PET-OMAD-S+D3(BJ) (machine-learned potential) run on BiSbSeTe₂ (R3m) finished: atomic volume = 29 A^3/atom
DFT (r2SCAN) run on MgO (Fm-3m) finished: atomic volume = 9 A^3/atom [measured: volume = 9.35 Å³/atom (300 K, diffraction)]
PET-OMAD-S (machine-learned potential) run on ordered In₀.₅Al₀.₅Sb (C2) finished: atomic volume = 32 A^3/atom
DFT (PBE) run on ordered YHfZr₀.₅Ti₁.₅ (Fmm2) finished: atomic volume = 23 A^3/atom
rev-vdW-DF2 run on ZrSSe (C2/m) finished: atomic volume = 24 A^3/atom
DFT-LDA run on NbWN2I2 (Cm) finished: atomic volume = 18 A^3/atom
PBE+D3 run on In3AlO6 (R3) finished: atomic volume = 12 A^3/atom
PBE+D3(BJ) run on portlandite CaH₂O₂ finished: atomic volume = 11 A^3/atom [measured: volume = 10.84 Å³/atom (83 K, diffraction)]
PBE+D3(BJ) run on Se (Pbam) finished: atomic volume = 23 A^3/atom [measured: Se (P21/c): volume = 30.13 Å³/atom (diffraction)]
PET-MAD-S 1.6 (machine-learned potential) run on Ni₂GeNb (Pmmn) finished: atomic volume = 13 A^3/atom
MACE-MPA-0+D3(BJ) (machine-learned potential) run on ordered Sc₀.₅Ga₀.₅N (P4/mmm) finished: atomic volume = 11 A^3/atom
DFT-LDA run on zinc-blende GaN (F4̄3m) finished: atomic volume = 11 A^3/atom [measured: GaN (P63mc): volume = 11.52 Å³/atom (diffraction)]
MACE-MPA-0 (machine-learned potential) run on ordered Mg₀.₅Zn₀.₅Sn₀.₇₅Ge₀.₂₅O₃ (R3) finished: atomic volume = 11 A^3/atom
MACE-MPA-0 (machine-learned potential) run on Tl₂As₂TiS₆ (P3̄) finished: atomic volume = 26 A^3/atom
DFT (PBEsol) run on GdYN₂ (P4/mmm) finished: atomic volume = 15 A^3/atom
GFN1-xTB (tight binding) run on InGaN2 (Cm) finished: atomic volume = 15 A^3/atom
rev-vdW-DF2 run on Sn₂GeSe₆ (C2/m) finished: atomic volume = 25 A^3/atom
DFT (PBE) run on ScCoSi (Pnma) finished: atomic volume = 15 A^3/atom
DFT (PBEsol) run on ZrS₂ (Pca2₁) finished: atomic volume = 19 A^3/atom
PET-MAD-S 1.6 (machine-learned potential) run on Hf4ZrN5 (Immm) finished: atomic volume = 12 A^3/atom
DFT (PBEsol) run on CdZn₂SSe₂ (P3m1) finished: atomic volume = 23 A^3/atom
DFT (PBEsol) run on Ga3As2Sb (I-4m2) finished: atomic volume = 25 A^3/atom
DFT (PBEsol) run on ordered Ba₀.₅Sr₀.₅ZrO₃ (Imm2) finished: atomic volume = 14 A^3/atom
EAM (force field) run on Pd₃Ag (I4/mmm) finished: atomic volume = 15 A^3/atom
PET-MAD-S 1.6 (machine-learned potential) run on InGaAlSb₃ (P3m1) finished: atomic volume = 31 A^3/atom
PET-OMAD-S (machine-learned potential) run on ordered Ge₀.₅Si₀.₅O₂ (P4̄2₁m) finished: atomic volume = 9 A^3/atom
DFT (PBEsol) run on cubic SrTiO₃ (Pm3̄m) finished: atomic volume = 12 A^3/atom [measured: volume = 11.91 Å³/atom (diffraction)]
PET-OMat-S (machine-learned potential) run on HfNbW₄Zr₂Si₈ (Pm) finished: atomic volume = 16 A^3/atom
PET-OMAD-S+D3(BJ) (machine-learned potential) run on ordered In₀.₅Al₀.₂₅Ga₀.₂₅P₀.₅As₀.₅ (Fmm2) finished: atomic volume = 23 A^3/atom
DFT (r2SCAN) run on Si₅C₃Ge₂ (Cm) finished: atomic volume = 14 A^3/atom
PET-OMat-S (machine-learned potential) run on α-CsCl finished: atomic volume = 37 A^3/atom [measured: volume = 35.04 Å³/atom (diffraction)]
revPBE run on ordered SnSe₀.₅S₀.₅ (P4/mmm) finished: atomic volume = 28 A^3/atom